Computed values

GeBiSb₃S₇ (P3m1, trigonal) by DFT-PBE (remark: doubtful: it includes the strain energy of another functional's geometry) → formation energy per atom -0.29 eV/atom
PbCl₂ (lead chloride), freestanding sheet, lattice fixed to that of PbBr₂ by DFT-PBEsol → frequency of the lowest Γ-point optical mode (negative values denote imaginary frequencies) 75.57 cm⁻¹
Ge₂Sn (P3̄m1, trigonal) by PET-OMat-S (machine-learned potential) → cell volume per atom 28.1 A^3/atom
Zn₂Hg₂S₃Se (P3m1, trigonal) by Stillinger-Weber (force field) → bulk modulus 78 GPa
L12 Al₃Y (Pm3̄m, cubic) by DFT-PBE → elastic stiffness c44 60.97 GPa, Poisson's ratio (Hill) 0.186, polycrystalline longitudinal elastic wave velocity vl 6.521 km/s, polycrystalline transverse sound velocity 4.049 km/s, elastic-constant Debye temperature TD 495.2 K
ZrCo₃B₂ (zirconium cobalt boride) (P6/mmm, hexagonal), -1% axial strain in the [112̄0] direction by PET-OMAD-S (machine-learned potential) → frequency of the lowest Γ-point optical mode (negative values denote imaginary frequencies) 136.4 cm⁻¹
CuAu-type GaInP₂, (001) biaxial strain, ε = +1% by PET-OMat-S (machine-learned potential) → energy difference ΔE with respect to the unstrained lattice 1.509 meV atom⁻¹, mean in-plane stress (negative in compression) 0.996 GPa
Ga₂MnGeO₆ (P6̄m2, hexagonal) by DFT-PBEsol → formation energy per atom -1.58 eV/atom
AgKB₂H₈ (P3m1, trigonal) by DFT-PBEsol → density 1.926 g/cc, average distance from each atom to its closest neighbor 1.390 Å, cell parameter a 4.416 Å, length of lattice vector c 9.019 Å, mean distance d_avg of the 7 nearest atoms from the K site 2.487 Å
spinel Rh₂MgO₄, -1% axial strain in the [001] direction by PET-OMat-S (machine-learned potential) → energy difference ΔE with respect to the unstrained lattice 0.459 meV atom⁻¹, uniaxial normal stress (compression negative) -1.229 GPa
Zr₂As₃PS₁₂ (Pm, monoclinic) by BLYP → electron band mass 0.65 m_e
WMo₂N₃ (tungsten molybdenum nitride) (C2/m, monoclinic), +2.4% axial strain in the [001] direction by SevenNet-0 (machine-learned potential) → energy difference ΔE with respect to the unstrained lattice 12.86 meV atom⁻¹, uniaxial normal stress (compression negative) 16.80 GPa
Ba₂AlTaO₆ (barium aluminum tantalum oxide) (Fm3̄m, cubic) by WC → calculated direct band gap 3.670 eV
Re₂MoO₉ (rhenium molybdenum oxide) (P4/mmm, tetragonal) by DFT-r2SCAN → density of states within about 0.4 eV of the Fermi energy 0.160 states/eV per atom
Ta-Nb-Co compound TaNb₃Co₁₂ (Pmm2, orthorhombic), -3.6% axial strain in the [010] direction by DFT-PBEsol → cell volume per atom 11.4 A^3/atom
wurtzite GaP (P6₃mc, hexagonal), +1.6% axial strain in the [112̄0] direction by DFT-PBEsol (remark: without LO-TO splitting) → highest phonon wavenumber at q = 0 (without LO–TO splitting) 364 cm⁻¹; vs measured: unstrained GaP (zincblende, F-43m): highest zone-centre phonon 365 cm⁻¹ (quoted experimental phonon frequency)